DFT results

Calculations on AuNaF₄ (I4/mcm) (gap: HSE06, wavelength: 589, thickness: 500) with r2SCAN with independent particles and HSE06's gap, where absorption reaches 1 per μm (remark: 0.36 eV above the gap) yield a photon energy at which the absorption coefficient reaches 1 μm⁻¹ of 4.60 eV.
Calculations on Mg₃BN₃ (P4/mmm) with r2SCAN+rVV10 yield a minimum optical vibrational frequency of 152 cm-1, a highest optical phonon frequency for q → 0 including the nonanalytic term of 1834 cm-1 and a total bandwidth of hyperbolic dispersion of 427 cm-1.
Calculations on InPd₃ (Pm3̄m) with r²SCAN yield a magnetization M of 0.00 Bohr magnetons per atom.
Calculations on Li₃MoO₅H (Cc) with HSE yield a calculated smallest direct gap of 4.19 eV.
With r2SCAN+rVV10, we obtain for PtNiP₄ (P2₁/c) a heat of formation of -0.60 eV atom⁻¹.
Calculations on LaBF₆ (P2₁) with r2SCAN+rVV10 yield a magnetization M of 0.00 Bohr magnetons per atom.
With linear response in r2SCAN, we obtain for HgPd₃ (I4/mmm) a r2SCAN electron-phonon coupling strength of 0.16.
Calculations on NbSn₂S₂ (R3m) (wavelength: 633, thickness: 10) with r²SCAN yield a reflectivity R(λ = 633 nm) of 62 %, a −Re(ε)/Im(ε) at a wavelength of 633 nm of 0.40, a L* value of 82, a CIELAB a* of -4, a CIE 1976 colour parameter b* of 7 and a CIE 1976 a,b chroma of 8.
Calculations on W₃CuO₉ (P4/mmm) with r²SCAN yield a Fermi velocity (RMS average) of 5.94 10⁵ m/s.
Calculations on Na₂KBP₂ (C2/m) with r2SCAN+rVV10 yield a pressure coefficient of the mean refractive index of 14.60 10⁻³ per GPa and a maximum M2 (longitudinal acoustic mode) of 17.73 10⁻¹⁵ s³/kg.
Calculations on In₂Ba₃As₄ (C2/c) with r2SCAN+rVV10 yield a heavier-carrier mean m* of 0.46 m_e.
Calculations on SrNiO2 (Cmcm) with HSE yield a calculated smallest direct gap of 3.12 eV.
With at 0 K, r2SCAN, we obtain for CsSbCO₃F₂ (P1) a largest clamped electro-optic coefficient of 15.12 pm/V, a n³r^S in the optimum orientation of 71.6 pm/V and a max. n³r^S/ε (ε parallel to the field) of 6.57 pm/V.
With r²SCAN, we obtain for MgBeIn2Te5 (P1) an electronic part of the relative permittivity at the r²SCAN level of 7.64.
Calculations on ZnAgPO₄ (I4̄) with GGA-PBEsol yield an ε_inf of 3.35, a frequency of the softest optical mode at the Brillouin-zone center of 49 cm-1, a highest optical phonon frequency for q → 0 including the nonanalytic term of 1065 cm-1 and a mean polar phonon frequency of 96 cm-1.
Calculations on KGe₂SbTe₄ (R3̄m) with r2SCAN+rVV10 yield a magnetization M of 0.00 Bohr magnetons per atom.
With r2SCAN+rVV10, we obtain for AgNa₂Sb (Cmcm) a theoretical density of 4.46 g/cm^3, an E_compound − E_competing phases of -30 meV atom⁻¹ and an E_coh of 2.48 eV atom⁻¹.
Calculations on NaKSe₃ (Cmc2₁) with r2SCAN, on the structure from PBE yield an ε∞ (r2SCAN) of 6.07.
Calculations on KNbS3 (Cmc21) with r²SCAN yield a magnetization M of 0.00 Bohr magnetons per atom.
With HSE, we obtain for SbAsO₃ (R3m) a calculated smallest direct gap of 3.97 eV, a theoretical density of 4.05 g/cm^3 and an E_compound − E_competing phases of 81 meV atom⁻¹.
Calculations on LaRa₂I₂Br₅ (P2₁/m) with r2SCAN+rVV10 yield a low-frequency dielectric constant of 9.1.
With r2SCAN+rVV10, we obtain for Hg₃AgY₂ (Pmm2) a ħω_p (max) of 5.75 eV and a ratio of the largest to the intermediate principal plasma frequency of 1.5.
Calculations on Ba3B2S6 (R-3c) with r2SCAN+rVV10 with independent particles and HSE06's gap yield a high-frequency dielectric constant ε∞ in the independent-particle approximation of 4.45, an Abbe value of 19.7, a spread of the absorption onset energy E_onset between polarisations of 0.07 eV and an optical absorption coefficient α at 589 nm of 0.00 per μm.
With r²SCAN, we obtain for PbMgEr₆ (Fm3̄m) (remark: 4f moments left out) a magnetization M of 0.27 Bohr magnetons per atom.
Calculations on OsSb₂ (I4/mcm) with r²SCAN yield a heat of formation of 0.35 eV atom⁻¹. Experiment gives OsSb2 (Pnnm) a formation enthalpy of -22.2 kJ/mol, or -0.0767 eV/atom (powder, high-temperature direct synthesis calorimetry).
Calculations on monazite TbPO₄ with r2SCAN, at 300 K with vibrations yield an equilibrium volume at room temperature (r2SCAN + phonons) of 11.53 Å^3/atom. As measured, TbPO4 (I41/amd) has a volume of 12.13 Å³/atom (diffraction).
Calculations on NaCu4As2 (R-3m) with r²SCAN yield a Fermi velocity (RMS average) of 6.26 10⁵ m/s and a ratio of the second-smallest to the smallest plasma frequency of 7.4.
Calculations on GaSeCl (P6₃mc) with HSE06+D3 yield a heat of formation of -0.99 eV atom⁻¹.
With r2SCAN+rVV10, we obtain for Cu₂BaO₂ (I4₁/amd) a volume per atom of 16.2 Å^3/atom. In experiments on it, the volume is 16.48 Å³/atom (diffraction).
With r²SCAN, we obtain for CaSr₂F₆ (Immm) a heat of formation of -4.23 eV atom⁻¹.
With HSE, we obtain for RaLiCl₃ (I4/mcm) a calculated VBM–CBM gap of 6.04 eV.
With HSE, we obtain for wurtzite LiBr (P6₃mc) a calculated smallest direct gap of 6.15 eV. In the lab, LiBr (NaCl structure, Fm-3m) shows a band gap of 7.6 eV.